Computed values

crystal; symmetry; experimental value; method; remark; formation energy from the elements [eV atom⁻¹]
Ta2 W3; P4/mmm, No. 123; -; r2SCAN; -; -0.10
Pu4 S3 Se1; Pm-3m, No. 221; -; MACE-MPA-0 (machine-learned potential); -; -1.81
Ag1 Al3 Ni2; P4/mmm, No. 123; -; r2SCAN+rVV10; -; -0.46
In2Ga4Te3Se3; Cm; -; rev-vdW-DF2; -; -0.39
Hf5 Mo6 Ti3; Pm, No. 6; -; PET-MAD-S 1.6 (machine-learned potential); -; 0.00
Ag1 Au1 B2 O4; C2, No. 5; -; r2SCAN+D3(BJ); -; -1.54
SrPb2Te2Se; C2/m; -; r2SCAN; -; -1.07
Co1 Ni3; Imm2, No. 44; -; LDA; doubtful: it includes the strain energy of another functional's geometry; 0.03
Fe5 Ir7; Cmmm, No. 65; -; PET-OMat-S (machine-learned potential); not the ground state; -0.03
Co3 Ge2 Ru3 Si1; P-62m, No. 189; -; optPBE-vdW; -; -0.07
orthorhombic WB; -; WB (tetragonal, I41/amd): formation enthalpy = -66.1 kJ/mol (298 K); PBEsol; -; -0.41
Mo2WPt6Cu3; Cmmm; -; r2SCAN+SOC; doubtful: it includes the strain energy of another functional's geometry; -0.28
Ge4 Pd1 Pt1 V6; Pm, No. 6; -; MS-PBEl; doubtful: it includes the strain energy of another functional's geometry; -0.36
CuNi2In; Cmcm; -; TPSS; doubtful: it includes the strain energy of another functional's geometry; -0.08
Au1 Pt1; Cmmm, No. 65; -; PET-MAD-S 1.6 (machine-learned potential); -; 0.04
Ba1 Br2 O6; C2/c, No. 15; formation enthalpy = -752.7 kJ/mol (compiled standard thermochemical table); r2SCAN; -; -0.79
Pd3 S1; Cmcm, No. 63; -; PET-OMAD-S (machine-learned potential); -; -0.27
Au1 Mg1 Pd1 Y1; F-43m, No. 216; -; optB86b-vdW; doubtful: it includes the strain energy of another functional's geometry; -0.80
Cl3 K2 Tl1; Immm, No. 71; -; r2SCAN; -; -1.88
As1 Cr3 N1; I4/mcm, No. 140; -; HSE06; doubtful; 0.05
TiNi5; Cmmm; -; MS-PBEl; doubtful: it includes the strain energy of another functional's geometry; -0.28
Ge2 In1 La2; P4/mbm, No. 127; -; HSE06; -; -0.87
Ge1 Si1 Ti1; Fdd2, No. 43; -; PET-OMat-S (machine-learned potential); -; -0.46
Hf6NO; P-31c; -; PBEsol; -; -1.22